Computed values

| compound | space group | case | functional | remark | result | experiment |
|---|---|---|---|---|---|---|
| LaB5C | P4mm | P substituting for C, 1 in 4 | PBE | - | DOS near E_F (about ±0.4 eV) 0.266 states/eV per atom | - |
| triclinic TiVO₄ (titanium vanadium oxide) | #1 | neutral vanadium vacancy, 36-atom simulation cell | revPBE | doubtful | DOS near E_F (about ±0.4 eV) 0.129 states/eV per atom; spin polarisation in the vicinity of the Fermi level 56.48 % | - |
| rhombohedral TlYS₂ (thallium yttrium sulfide) | #166 | (11-20) surface plane, 7.9 Å thick film | r²SCAN | - | calculated bandgap 2.2 eV | - |
| LiNbO3-type lithium tantalate | - | - | PBEsol | - | low-frequency dielectric constant 41 | static permittivity 41 |
| orthorhombic Al4 As2 N1 Sb1 | #25 | phosphorus atom occupying an arsenic lattice site (site 1 of 2), on 1 of 8 sublattice sites | LDA | - | DOS near E_F (about ±0.4 eV) 0.097 states/eV per atom | - |
| 3R-tungsten disulfide | #160 | - | PBE+D3(BJ) | - | calculated largest spacing between adjacent energy levels near the Fermi level 0.911 eV; calculated HOMO-LUMO energy gap ΔE_HL 0.911 eV | optical gap 2.07 eV (3R) |
| 3R-molybdenum ditelluride | #160 | two-dimensional crystal, 2-layer | LDA | doubtful | E_vac − E_CBM 4.0 eV | MoTe2 (P63/mmc): electron affinity 4.14 eV (film, 5.6 nm, UPS valence edge combined with the Tauc gap) |
| cubic KVH₃ (potassium vanadium hydride) | #221 | molybdenum atom occupying a vanadium lattice site, on 1 of 8 sublattice sites | mBJ | - | net spin magnetization integrated over the cell 1 μ_B; maximum local spin moment 2.626 μ_B | - |
| orthorhombic Ge1 Si1 | #53 | (100) surface plane, slab thickness 6.0 Å, H-passivated | PBE | - | E_vac − E_CBM 3.3 eV | - |
| rocksalt strontium oxide | - | (110) surface plane, 5.4 Å thick film | HSE06 | - | E_vac − E_CBM 1.6 eV | SrO (Fm-3m): electron affinity 1 eV |
| tetragonal S5 Se3 | #139 | - | r2SCAN+rVV10 | - | calculated bandgap 0.0 eV | - |
| tetragonal O4 Sb1 V1 | #119 | - | PBEsol | not the ground state | volume per atom 12 A^3/atom | - |
| tetragonal ZnCdTe₂ (zinc cadmium telluride) | #115 | - | bond-order (force field) | - | isotropic shear modulus μ (Hill approximation) 20.36 GPa; Young's modulus (Voigt–Reuss–Hill average) 53.11 GPa; formation energy referenced to the F-43m phases of CdTe and ZnTe 5.563 meV/atom; Poisson's ratio (Voigt–Reuss–Hill average) 0.305; longitudinal sound speed in the polycrystalline material 3.512 km s⁻¹; shear sound speed (polycrystalline) 1.862 km s⁻¹ | - |
| trigonal Al3 As1 Bi1 Sb1 | #156 | lead atom occupying an aluminum lattice site (next to 1 As and 3 Sb), on 1 of 12 sublattice sites | MACE-MPA-0 (machine-learned potential) | - | substitution energy E_sub 1.1 eV | - |
| monoclinic intermetallic In₆Sn | #12 | (100) surface plane, 11.2 Å thick film | PBE | - | vacuum work function 3.9 eV | - |
| orthorhombic HfWO₄ (hafnium tungsten oxide) | #47 | (010) surface plane, 17.1 Å thick film | MACE-MPA-0 (machine-learned potential) | - | surface formation energy 1.0 J/m² | - |
| monoclinic cobalt monogermanide | - | (100) surface plane, 11.6 Å thick film | PBE | - | vacuum work function 4.5 eV | - |
| trigonal C2 Si1 Ti1 | #156 | neutral titanium vacancy (site 2 of 4), relative to the pure elements, supercell of 48 atoms | PBE | - | formation energy E_f 7.2 eV | - |
| monoclinic Al2 As1 In2 N3 | #6 | germanium atom occupying an arsenic lattice site, on 1 of 4 sublattice sites | PBEsol | - | unit-cell edge length a 5.676 Å; cell length b 3.391 Å; unit-cell parameter c 6.360 Å; mean dopant-site bond length (CN = 4) 2.495 Å; volumetric strain based on volume per atom -0.271 % | - |
| orthorhombic As3 B1 Ga2 | #44 | (100) surface plane, 3.8 Å thick film | PET-OMat-S (machine-learned potential) | - | surface formation energy 0.5 J/m² | - |
| Ti4CN3 | Cmmm | neutral C-on-N antisite (site 1 of 2), 32-atom cell, from the pure elements | AM05 | doubtful: it includes the strain energy of another functional's geometry | formation energy E_f 1.7 eV | - |
| tetragonal TaVC₂ (tantalum vanadium carbide) | #123 | (110) surface plane, 10.8 Å thick film | LDA | - | DOS near E_F (about ±0.2 eV) 0.534 states/eV per atom | - |
| L12 Fe₃Pd | - | (111) surface plane, 4.3 Å thick film | PBE | - | net magnetic moment μ 2.3 Bohr magnetons per atom | - |
| rhombohedral cesium hexafluoroantimonate | #148 | - | r²SCAN | doubtful | unit-cell edge length a 7.823 Å; unit-cell parameter c 8.047 Å | a = 7.904, c = 8.261 Å (single crystal, single-crystal X-ray diffraction) |
| tetragonal Mg2 N4 Si1 Sn1 | #82 | (100) surface plane, 11.8 Å thick film | HSE06 | - | E_vac − E_CBM 5.0 eV | - |
| monoclinic intermetallic In₆Al | #12 | (100) surface plane, 11.7 Å thick film | PBE | - | vacuum work function 3.9 eV | - |
| monoclinic Ni₃IrSi₄ (nickel iridium silicide) | #6 | - | SCAN | - | DOS near E_F (about ±0.4 eV) 0.266 states/eV per atom | - |
| SnGeTe2 | Cm | (010) surface, 6.4 Å film | LAK | doubtful: it includes the strain energy of another functional's geometry | surface formation energy 0.2 J/m² | - |
| monoclinic Ba1 S1 Se1 | #9 | - | PBE | - | volume per atom 32 A^3/atom | - |
| orthorhombic Ag1 Bi1 Br1 Cs1 I5 K1 | #44 | - | PET-OMAD-S (machine-learned potential) | - | volume per atom 41 A^3/atom | - |
| rhombohedral aluminum carbide | - | (11-20) surface plane, 8.4 Å thick film | PBE | - | calculated direct band gap 1.185 eV | - |
| trigonal Ge5 Si6 Sn1 | #156 | - | LDA | - | calculated HOMO-LUMO energy gap ΔE_HL 0.000 eV | - |